| Compound | Space group | Case | Functional | Remark | Result | measured |
|---|---|---|---|---|---|---|
| hexagonal ZrCo$_6$Ge$_6$ | P6/mmm, hexagonal | -0.8% equibiaxial strain in (11$\bar{2}$0) | PET-OMAD-S (machine-learned potential) | - | ΔE vs. the undeformed cell 2.045 meV atom⁻¹; avg. in-plane stress (+ = tension) -3.247 GPa | - |
| cubic SiGe$_7$ | P$\bar{4}$3m, cubic | -1% equibiaxial strain in (001) | GFN1-xTB (tight binding) | - | volume per atom 23.8 Å^3/atom | - |
| cubic K$_2$AuYCl$_6$ | Fm$\bar{3}$m, cubic | - | LAK | - | directional harmonic mean hole mass ⟨1/m$_h$*⟩⁻¹ 0.942 m_0 | - |
| hexagonal Mn$_3$Sn | P6$_3$/mmc, hexagonal | in the ferromagnetic phase | LDA+SOC | - | DOS within ~0.2 eV of E$_F$ 1.476 states/eV per atom; max. atomic spin moment m$_s$ 1.431 μB | Mn3Sn (P63/mmc): ordered moment = 3 μB (for Mn, by neutron diffraction) |
| trigonal platinum ditelluride | P$\bar{3}$m1, trigonal | - | rev-vdW-DF2 | without LO-TO splitting | ω$_{max}$(Γ) 164 cm^-1 | - |
| LuY2Ni3Sb3 | P3m1 | +2% uniaxial strain along [11-20] | DFT (PBE) | - | lattice parameter a 4.485 angstrom; unit cell dimension c 10.90 angstrom; D$_{calc}$ 7.724 g cm⁻³; avg. NN distance r$_{NN}$ 2.708 angstrom; smallest first-neighbour distance of antimony 2.663 angstrom; longest Sb bond length in the first coordination shell 2.783 angstrom | - |
| monoclinic GaAl$_3$N$_4$ | Cm, monoclinic | -0.75% equibiaxial strain in (001) | DFT (LDA) | - | electron effective mass m* 0.30 m_0 | - |
| Ni3Cu | Pmmm | - | DFT (PBE) | - | formation energy per atom 0.03 eV per atom | - |
| Na2ZnS2 | Ibam | - | DFT (PBE) | - | electron effective mass m* 0.25 m_0 | - |
| tetragonal MoAl$_2$ | I4/mmm, tetragonal | - | revPBE | - | DOS within ~0.2 eV of E$_F$ 0.956 states/eV per atom; ⟨v$_F$⟩ 2.988 10⁵ m/s | - |
| orthorhombic CoPtPdRu | Pmmm, orthorhombic | - | DFT (LDA) | - | DOS within ~0.2 eV of E$_F$ 1.678 states/eV per atom; ⟨v$_F$⟩ 2.870 10⁵ m/s; degree of spin polarisation around E$_F$ -13.41 %; max. atomic spin moment m$_s$ 1.559 μB | - |
| tetragonal IrCoNiSi$_6$ | I4mm, tetragonal | - | DFT (PBE) | - | formation energy per atom -0.45 eV per atom | - |